First-principles data

Cr2SeTe [P-3m1] by PET-OMat-S (machine-learned potential) => c44 19.55 GPa
rhombohedral CrFeO3 [R32] by PET-OMat-S (machine-learned potential) => c44 100.8 GPa, Poisson's ratio (Voigt–Reuss–Hill average) 0.291, longitudinal acoustic velocity (polycrystalline average) 8.014 km s⁻¹, transverse elastic wave velocity in the polycrystal 4.351 km s⁻¹, θ_D^el 661.1 K
wurtzite cadmium telluride by PET-OMAD-S (machine-learned potential) => c44 11.59 GPa, Poisson's ratio (Voigt–Reuss–Hill average) 0.354, longitudinal acoustic velocity (polycrystalline average) 3.156 km s⁻¹, transverse elastic wave velocity in the polycrystal 1.499 km s⁻¹, θ_D^el 154.5 K; vs experimental value: CdTe (F-43m): Poisson's ratio 0.4, longitudinal speed of sound 3.08 km/s, Debye temperature 158 K (from elastic constants, from measured elastic constants); CdTe (zincblende, F-43m): transverse speed of sound 1.7 km/s (300 K)
W4Ti [I4/m] by PET-OMAD-S (machine-learned potential) => c44 94.65 GPa, Poisson's ratio (Voigt–Reuss–Hill average) 0.334, longitudinal acoustic velocity (polycrystalline average) 4.724 km s⁻¹, transverse elastic wave velocity in the polycrystal 2.358 km s⁻¹, θ_D^el 315.1 K